Simulation summary

Task: estimate the r²SCAN result for cesium silver indium chloride double perovskite (space group Fm-3m, cubic).
Answer: calculated band gap 1.6 eV

Task: estimate the HSE result for In1 Na1 O6 Te2 (space group Pbca, orthorhombic).
Answer: calculated band gap 4.4 eV

Experimentally, Ga4 S7 Sn1 (Pc) has a band gap of 3.1 eV.
Task: estimate the revPBE+D3 result for Ga4 S7 Sn1 (space group Pc, monoclinic) (remark: D3 may have made this false).
Answer: calculated band gap 2.5 eV

Task: estimate the r2SCANh result for rubidium dihydrogen phosphate (space group I-42d, tetragonal).
Answer: calculated band gap 7.1 eV

Measurements on Ge1 Na2 S4 Sr1 (R3c) find a band gap of 3.8 eV (powder, optical absorption edge).
Task: estimate the B3LYP result for Ge1 Na2 S4 Sr1 (space group R3c, rhombohedral) (based on the r2SCAN crystal structure).
Answer: calculated band gap 4.1 eV

Task: estimate the B3LYP result for NaBa4Sb3O12 (space group Im-3m).
Answer: calculated band gap 3.6 eV

Task: estimate the r2SCAN+U result for monoclinic copper(II) fluoride (space group P21/c, monoclinic).
Answer: calculated band gap 2.9 eV

Experiment gives YPtSb (F-43m) a band gap of 0.16 eV (high-temperature resistivity).
Task: estimate the HSE result for yttrium platinum antimonide (space group F-43m, cubic).
Answer: calculated band gap 0.9 eV

Q: What does BLYP give for β-cesium sulfate?
A: The calculated band gap is 4.7 eV.

Q: What does vdW-DF2 give for NaSi3BO8 (space group P-1)?
A: The calculated band gap is 5.0 eV.

Task: estimate the HSE result for clinopyroxene calcium magnesium metasilicate.
Answer: calculated band gap 7.0 eV

In experiments on Bi1 K1 Se2 (R-3m), the band gap is 1.09 eV (powder, diffuse reflectance).
Task: estimate the PBE0 result for Bi1 K1 Se2 (space group R-3m, rhombohedral).
Answer: calculated band gap 2.3 eV

Task: estimate the revTPSS result for cesium tetrachlorocuprate (space group Pnma, orthorhombic).
Answer: calculated band gap 0.7 eV

In experiments on CdSb (Pbca), the band gap is 0.46 eV (298 K).
Task: estimate the optB86b-vdW result for CdSb (space group Pbca).
Answer: calculated band gap 0.0 eV

When RbOs2O6 (Fd-3m) is measured, the band gap is 0 eV (a metal, no gap).
Task: estimate the HSE result for beta-pyrochlore RbOs2O6.
Answer: calculated band gap 0.0 eV

In experiments on Eu1 Li1 P1 Se4 (Ama2), the optical gap is 2.0 eV (at an unstated temperature).
Task: estimate the CAM-B3LYP result for Eu1 Li1 P1 Se4 (space group Ama2, orthorhombic) (geometry: r2SCAN-rVV10).
Answer: calculated band gap 4.4 eV